Simulation summary

Crystal; Space group; System; Method; Remark; Result; lab value
Sc2GaSn3; -; (001) film, about 8 Å thick (on the ordered crystal's own axes), with Al for the outermost Sn; HISS+SOC; doubtful; density of states within about 0.2 eV of the Fermi energy 0.697 states/eV per atom; -
ScNbO4; C2/c; (010) surface, 10.5 Å film; r²SCAN; doubtful: the cells may differ in a second way, such as a distortion that only some of them made, so their differences needn't come from the stated change; specific surface energy 1.08 J m-2; -
As2La3S(11-20); P-3m1, trigonal; 12.8-Å-thick slab; GGA-PBEsol; doubtful; density of states within about 0.2 eV of the Fermi energy 0.428 states/eV per atom; -
L12 NbRu3; Pm-3m; Al substituting for Nb, 25% Al; r²SCAN; -; "a 3.856 Å; mean dopant-site bond length (CN = 12) 2.682 Å; ΔV/V (per-atom volumes) -1.232 %"; -
BaAu2GaAl; Cmme; -; MS1; -; density of states within about 0.4 eV of the Fermi energy 0.521 states/eV per atom; -
Ag2GaMg2Y2; Cm, monoclinic; -; GGA-PBEsol; -; bulk elastic modulus 68 GPa; -
Zn2SSe; Pm; neutral Zn vacancy (site 2 of 6), 24-atom cell, from the pure elements; r²SCAN; -; E_f 4.11 eV; -
MgGaNO; Pca21; (100) surface, 11.2 Å film; HISS; -; computed lowest direct band-gap energy E_dir 3.652 eV; -
NbTi; I4/mmm, tetragonal; neutral Nb-on-Ti antisite (next to 6 Nb and 8 Ti), simulation box of 32 atoms; HSE; -; density of states within about 0.4 eV of the Fermi energy 1.264 states/eV per atom; -
TiAgF6; P-1; -; PBE0; doubtful; computed largest gap near EF 3.329 eV; -
TaRuCu4; F-43m; -; MACE-MPA-0 (machine-learned potential); -; heat of formation -0.02 eV atom⁻¹; -
Co2Ni4Al9; R3; -; TPSS; -; density of states within about 0.4 eV of the Fermi energy 0.444 states/eV per atom; -
HfO8TiZr2(010); Imm2, orthorhombic; 10.1-Å-thick slab; r²SCAN; doubtful: a label or description may not fit the structure that was computed; valence band maximum below the vacuum level 7.46 eV; -
Ba2FeO6Sr(100); I4/m, tetragonal; 5.9-Å-thick slab; r²SCAN; -; maximum site-projected spin moment 2.213 μB; -
CdZn2S3; P63mc; -; DD-PBE0; -; "computed largest gap near EF 2.853 eV; computed energy of the lowest unoccupied state relative to the highest occupied state 2.853 eV"; -
O7Sr2Ta2; C2/m, monoclinic; -; r2SCAN+D3(BJ); -; volume per atom 17.7 Å^3/atom; O7Sr2Ta2 (Cmc21): volume 13.84 Å³/atom (diffraction)
La3Pd2Ag; R-3c; (11-20) surface, 3.8 Å film; vdW-DF2; -; computed Eg 0.00 eV; -
BeS2Zn(11-20); Cm, monoclinic; 5.4-Å-thick slab; HSE; -; computed lowest direct band-gap energy E_dir 3.474 eV; -
Ni6Sc2Si(100); C2/m, monoclinic; 8.3-Å-thick slab; r2SCAN+rVV10; -; specific surface energy 2.35 J m-2; -
Ca2NiCuSn4; Amm2; (010) surface, 10.9 Å film; LDA; doubtful: it includes the strain energy of another functional's geometry; specific surface energy 0.85 J m-2; -
Hf2S5TaTe; P3m1, trigonal; neutral interstitial Hf, simulation box of 36 atoms; LDA; -; density of states within about 0.4 eV of the Fermi energy 0.311 states/eV per atom; -
ordered ZnS0.25Se0.75(010); Cm, monoclinic; 3.9-Å-thick slab; HSE; -; conduction band minimum below the vacuum level 2.99 eV; -
chalcopyrite AgGaSe2; I-42d, tetragonal; Ti substitutional on Ga, 1/8 substitution; PET-OMat-S+D3(BJ) (machine-learned potential); -; substitution energy -0.49 eV; -
Sr2AsCl; R-3m; (11-20) surface, 6.7 Å film; LDA; -; specific surface energy 0.94 J m-2; -
GaO(010); Immm, orthorhombic; 4.0-Å-thick slab; GGA-PBEsol; -; specific surface energy 0.46 J m-2; -
Cs3CuRb2Sb2; R-3m, rhombohedral; -; LDA; doubtful: it includes the strain energy of another functional's geometry; heat of formation -0.39 eV atom⁻¹; -
TaSn3S4Se4; P2/m; neutral Se vacancy (next to 1 Sn and 2 Ta), 24-atom cell, from the pure elements; r2SCAN+D3(BJ); -; E_f 1.82 eV; -
ordered MgSe0.5Te0.5; P3m1, trigonal; -; PBEsol+D3(BJ); doubtful: it includes the strain energy of another functional's geometry; heat of formation -0.94 eV atom⁻¹; -
TaVPd2; P4mm; -; r²SCAN; doubtful: the cells may be in different spin or electronic states, so their differences needn't come from the stated change; "density of states within about 0.4 eV of the Fermi energy 0.675 states/eV per atom; alloy formation enthalpy from the P4/nmm parent compounds TaPd and VPd 4.409 meV per atom"; -
Ba2O6PrSb; R-3, rhombohedral; -; MGGAC; -; maximum site-projected spin moment 1.845 μB; -
In2Mg5Sr(010); Immm, orthorhombic; 13.0-Å-thick slab; TM; -; density of states within about 0.2 eV of the Fermi energy 0.502 states/eV per atom; -
BrClZr; -; freestanding sheet; GGA-PBEsol; -; conduction band minimum below the vacuum level 3.92 eV; -